Q: What does DFT (PBEsol) give for tetragonal MoV4 (I4/m)?
A: The bulk modulus is 211 GPa.

Q: What does DFT (PBEsol) give for cubic NiS (Fm-3m) (remark: without LO-TO splitting)?
A: The top optical phonon is 252 cm⁻¹.
In the lab, NiS (R3m) shows a highest zone-centre phonon of 370 cm⁻¹ (Raman).

Task: estimate the DFT (r2SCAN) result for trigonal Ba2Zn2O2SeTe (P3m1).
Answer: computed band gap 1.48 eV

Task: estimate the HSE06+D3(BJ) result for TaReS2Se2 (P3m1) (remark: without LO-TO splitting).
Answer: top optical phonon 406 cm⁻¹

Q: What does DFT (r2SCAN) give for tetragonal RbCd4P2As (P4/mmm)?
A: The mean electron mass is 0.10 electron masses.

Task: estimate the DFT (PBEsol) result for tetragonal PdPtAgAl (I4/mmm).
Answer: volume 14.8 Å³ per atom

Task: estimate the DFT-LDA result for tetragonal Ga2SiS (I-42d) (-1% uniaxial strain parallel to [100]).
Answer: energy relative to the unstrained cell 0.434 meV/atom and uniaxial stress, positive in tension -0.654 GPa

Task: estimate the HSE12s result for orthorhombic Na4CuNCl2 (Immm).
Answer: volume 21.8 Å³ per atom

Task: estimate the DFT (r2SCAN) result for rhombohedral NiCu2In4 (R-3m) (ε_biax = +1% in the (0001) plane).
Answer: volume 19.4 Å³ per atom

Task: estimate the MS-B86bl result for orthorhombic CaLaAuCu (Amm2).
Answer: density of states within about 0.2 eV of the Fermi level 0.714 states/eV per atom and mean Fermi velocity 4.033 10⁵ m/s

Q: What does DFT (PBEsol) give for MgPdTe (F-43m)?
A: The energy of formation is -0.67 eV per atom.

Q: What does HSE12s give for monoclinic CdBeSe2 (Cm)?
A: The computed band gap is 2.56 eV.

Task: estimate the revM06 result for chalcopyrite CuInTe2 (biaxially strained by -1.5% in the (110) plane, cell otherwise fixed).
Answer: computed smallest direct gap 2.575 eV
As measured, unstrained CuInTe2 (I-42d) has a band gap of 0.98 eV.

Q: What does HSEsol+SOC give for trigonal In4N3Sb (P3m1) (fixed In4N3As cell)?
A: The computed band gap is 0.00 eV.

Q: What does PET-OMAD-S (machine-learned potential) give for ZnTe (F-43m) (+1.5% shear strain between [110] and [001])?
A: The energy relative to the unstrained cell is 0.597 meV/atom and the shear stress is 0.466 GPa.

Q: What does DFT-LDA give for BaAs2Bi (C2/m)?
A: The energy of formation is -0.52 eV per atom.

Task: estimate the DFT (r2SCAN) result for tetragonal NbIr (P4/mmm).
Answer: density of states within about 0.2 eV of the Fermi level 0.769 states/eV per atom and mean Fermi velocity 6.439 10⁵ m/s

Q: What does DFT (r2SCAN) give for orthorhombic K2PtS2 (Immm) (ε_biax = +1% in the (010) plane)?
A: The volume is 24.5 Å³ per atom.
When unstrained K2PtS2 (Immm) is measured, the volume is 23.82 Å³/atom (diffraction).

Task: estimate the optPBE-vdW result for cubic CoIn (Pm-3m).
Answer: net moment 0.23 μB per atom

Task: estimate the DFT (PBEsol) result for cotunnite (PbCl2).
Answer: computed band gap 3.72 eV
Experimentally, PbCl2 (Pnma) has a band gap of 4.86 eV (probably a direct gap, at an unstated temperature, from optical spectra, on microcrystals embedded in NaCl).

Q: What does PET-MAD-S 1.6 (machine-learned potential) give for orthorhombic AgPt3Cu2Al2 (Fmmm)?
A: The elastic Debye temperature is 312.8 K.

Task: estimate the PET-OMAD-S (machine-learned potential) result for trigonal V4Cu2CN (P-3m1) (remark: without LO-TO splitting).
Answer: top optical phonon 730 cm⁻¹

Q: What does DFT (PBEsol) give for cubic LiTiPtIn (F-43m)?
A: The static permittivity is 30.2.

Task: estimate the DFT-LDA result for CsWBr6 (R-3m) (+4.5% biaxial strain in the (0001) plane) (remark: without LO-TO splitting).
Answer: top optical phonon 238 cm⁻¹